First-principles data

When BaBr2 (Pnma) is measured, the volume is 33.90 Å³/atom (diffraction). When orthorhombic BaBr₂ is calculated with PET-OMat-S+D3(BJ) (machine-learned potential), the mean atomic volume is 34.1 Å³ per atom.